First-principles data

We ran rev-vdW-DF2 on rhombohedral Sb₂Se₃ and found that its cell volume per atom is 27 A^3/atom. In the lab, Sb2Se3 (Pnma) shows a volume of 26.92 Å³/atom (diffraction).
When ZrHfPb₂O₆ [P4/mmm] is calculated with DFT-PBEsol, the cell volume per atom is 14 A^3/atom.
When Rb₂Mg₂SbBi [P4mm] is calculated with PBEsol+D3, the cell volume per atom is 33 A^3/atom.
When GeBiGaS4 [I-4m2] (at 1 GPa) is calculated with DFT-PBEsol, the cell volume per atom is 21 A^3/atom.
When IrMn₄Li₇O₁₂ [C2] is calculated with DFT-PBEsol, the cell volume per atom is 9 A^3/atom.
When Co₃Ti₃Ge₂Si [P-6] is calculated with DFT-PBEsol, the cell volume per atom is 13 A^3/atom.
We ran DFT-PBEsol on SnZrS₄ [P-4m2] and found that its cell volume per atom is 21 A^3/atom.
We ran DFT (LDA) on MoReO₆ [P4/mnc] and found that its cell volume per atom is 13 A^3/atom.